Crystal & Symmetry & System & Method & Calculated band gap [eV] & experiment \\
\hline
Ca2Ir2Al & Immm & +1.5% strain applied along the [001] axis & r2SCAN+rVV10 & 0.0 & - \\
IrRuZnGa & F-43m & (110) biaxial strain, ε = -2% & OFR2 & 0.0 & - \\
SrSb2O4 & R-3m & - & HSE06+D3 & 3.0 & - \\
LuSe5 & Cmcm & - & TPSS & 0.0 & - \\
Sr2CaBi2 & Cmc21 & - & DFT (PBEsol) & 0.3 & - \\
HfTa2Ge2 & P4/mbm & -1% strain applied along the [110] axis & hybrid DFT (HSE06) & 0.0 & - \\
Ni2SSe & Cmmm & - & PBEsol+DMFT & 0.0 & - \\
CuTa2O6 & P-421m & - & WC & 0.0 & CuTa2O6 (phase not stated): band gap 2.4 eV (approximate) \\
Rb2Ag2HfSe4 & C222 & using the Rb2Ag2HfS4 cell parameters & hybrid DFT (HSE06) & 2.7 & - \\
tristrontium aluminate & R-3c & - & hybrid DFT (HSE06) & 4.2 & Sr3Al2O6 (Pa-3): band gap 6.3 eV \\
La2NiSn & Pnma & - & DFT (PBEsol) & 0.0 & - \\
RuAg2Cu3 & P3m1 & (0001) biaxial strain, ε = -1.2% & DFT (PBEsol) & 0.0 & - \\
Sc6Co3AsP2 & C2 & - & hybrid DFT (HSE06) & 0.0 & - \\
RhCu5 & P2/m & - & optB86b-vdW & 0.0 & - \\
C7H9N & C2/c & at 3 gigapascals & HSE06+D3 & 4.4 & - \\
thallium monosulfide & I4/mcm & using the TlSe cell parameters & DFT (LDA) & 0.8 & unstrained TlS (I4/mcm): band gap 0.96 eV (single crystal, thermal gap from intrinsic conductivity normal to the cleavage plane) \\
KTlCdSnSe4 & I222 & on the lattice of KTlCdSnTe4 & DFT (LDA) & 1.7 & - \\
Ge2SeTe & - & two-dimensional crystal & evGW0@r2SCAN & 1.0 & - \\
YIn5AlN7 & R3m & +2% biaxial strain in the (0001) plane & hybrid DFT (HSE06) & 1.5 & - \\
MnNi5Cu2 & I4/mmm & at 4 gigapascals & DFT (PBEsol) & 0.0 & - \\
Pb2Sn2S3Te & Pmm2 & -3.6% uniaxial strain along [100], other dimensions held & DFT (PBEsol) & 0.0 & - \\
H4Pb2CuO4Br2 & P4mm & using the H4Pb2CuO4Cl2 cell parameters & DFT (PBEsol) & 0.0 & - \\
VPt3Se4Te4 & P3m1 & spin-paired calculation & HSE06+D3(BJ) & 0.0 & - \\
orthorhombic perovskite potassium niobium oxide & - & - & RS-DDH & 3.9 & - \\